Computed values

We ran PET-OMat-S (machine-learned potential) on triclinic Co2Ni2SiGe3 (space group P1, triclinic) (2 + 2 superlattice) and found that its average volume per atom is 13 Å^3/atom.
We ran DFT-PBE on tetragonal Cu2TlInSe4 (space group I-4, tetragonal) and found that its average volume per atom is 26 Å^3/atom.
We ran PET-OMat-S+D3(BJ) (machine-learned potential) on orthorhombic CaSrSi (space group Pnma, orthorhombic) and found that its average volume per atom is 29 Å^3/atom. Experiment gives it a volume of 30.63 Å³/atom (diffraction).
When hexagonal antiperovskite Ba3NBi is calculated with PBE+D4, the average volume per atom is 35 Å^3/atom.
When trigonal NbWMo2C2Si2 (space group P3m1, trigonal) (1 + 1 superlattice) is calculated with PET-OMat-S (machine-learned potential), the average volume per atom is 13 Å^3/atom.
We ran DFT-PBE on tetragonal SrPdPt (space group P-4m2, tetragonal) (2 + 2 superlattice) and found that its average volume per atom is 21 Å^3/atom.
When monoclinic Mg2CdZnSe2S2 (space group C2/m, monoclinic) (2 + 2 superlattice) is calculated with DFT-PBEsol, the average volume per atom is 19 Å^3/atom.
When monoclinic Cd3SSeTe (space group Cm, monoclinic) is calculated with Stillinger-Weber (force field), the average volume per atom is 29 Å^3/atom.
We ran PBE+D3 on rhombohedral NaLiClI (space group R3m, rhombohedral) and found that its average volume per atom is 25 Å^3/atom.
We ran DFT-PBEsol on orthorhombic GaAlN2 (space group Pmc2_1, orthorhombic) and found that its average volume per atom is 11 Å^3/atom.
When HfTiZr2N4 (space group Cm) (1 + 1 superlattice) is calculated with PET-OMat-S (machine-learned potential), the average volume per atom is 11 Å^3/atom.
When trigonal Mg2AuAgZnCd (space group P3m1, trigonal) (2 + 2 superlattice) is calculated with MACE-MPA-0 (machine-learned potential), the average volume per atom is 19 Å^3/atom.
We ran DFT-PBEsol on hexagonal Y2Fe2CuNi6Pt (space group P-6m2, hexagonal) (1 + 1 superlattice) and found that its average volume per atom is 14 Å^3/atom.
We ran DFT-PBE on monoclinic BaNiPdAs2 (space group P2/m, monoclinic) (2 + 2 superlattice) and found that its average volume per atom is 21 Å^3/atom.
When monoclinic YScAlInN4 (space group Cm, monoclinic) (1 + 1 superlattice) is calculated with DFT-PBE, the average volume per atom is 12 Å^3/atom.
When Cu2ZnSnSe2S2 (space group C2) (1 + 1 superlattice) is calculated with PET-MAD-S 1.6 (machine-learned potential), the average volume per atom is 21 Å^3/atom.
We ran GFN1-xTB (tight binding) on trigonal W2S3Se (space group P3m1, trigonal) and found that its average volume per atom is 17 Å^3/atom.
We ran PET-MAD-S 1.6 (machine-learned potential) on CaLa (space group P4/mmm) (3 + 3 superlattice) (remark: doubtful: it relaxed to a cell whose proportions differ from the given one's by over 8%) and found that its average volume per atom is 39 Å^3/atom.
When trigonal IrNiPtCu3 (space group P3m1, trigonal) (1 + 1 superlattice) is calculated with SevenNet-0 (machine-learned potential), the average volume per atom is 13 Å^3/atom.
We ran DFT-PBEsol on C15 ZrFe2 and found that its average volume per atom is 14 Å^3/atom. In experiments on ZrFe2 (Fd-3m), the volume is 14.83 Å³/atom (diffraction).
When trigonal Zr2CN (space group P-3m1, trigonal) (1 + 1 superlattice) is calculated with DFT-PBEsol, the average volume per atom is 12 Å^3/atom.
When trigonal Cu2AlInO4 (space group P3m1, trigonal) (2 + 2 superlattice) is calculated with MACE-MPA-0 (machine-learned potential), the average volume per atom is 13 Å^3/atom.
We ran DFT-PBEsol on hexagonal-diamond Ge and found that its average volume per atom is 23 Å^3/atom. When Ge (Fd-3m) is measured, the volume is 22.64 Å³/atom (298 K, diffraction).
When orthorhombic AgAuCuIn (space group Pmm2, orthorhombic) (2 + 2 superlattice) is calculated with DFT-r2SCAN, the average volume per atom is 17 Å^3/atom.
We ran revPBE+D3(BJ) on GaAlBiSb (space group P3m1) (1 + 1 superlattice) and found that its average volume per atom is 30 Å^3/atom.
When rutile GeO2 (space group P4_2/mnm, tetragonal) is calculated with PET-OMAD-S (machine-learned potential), the average volume per atom is 9 Å^3/atom. As measured, it has a volume of 9.23 Å³/atom (diffraction).
We ran Stillinger-Weber (force field) on orthorhombic Hg4S3Se (space group Amm2, orthorhombic) and found that its average volume per atom is 26 Å^3/atom.
We ran LAK on VNbCN (space group Pm) and found that its average volume per atom is 10 Å^3/atom.
We ran DFT-PBEsol on orthorhombic SrSeS (space group Cmme, orthorhombic) (2 + 2 superlattice) and found that its average volume per atom is 27 Å^3/atom.
We ran MACE-MPA-0+D3(BJ) (machine-learned potential) on trigonal CdZnSeS (space group P3m1, trigonal) and found that its average volume per atom is 24 Å^3/atom.
When MgZnSnSiO6 (space group R3) (1 + 1 superlattice) is calculated with DFT-PBEsol, the average volume per atom is 10 Å^3/atom.
We ran MACE-MPA-0 (machine-learned potential) on NiCuAl (space group I4mm) and found that its average volume per atom is 12 Å^3/atom.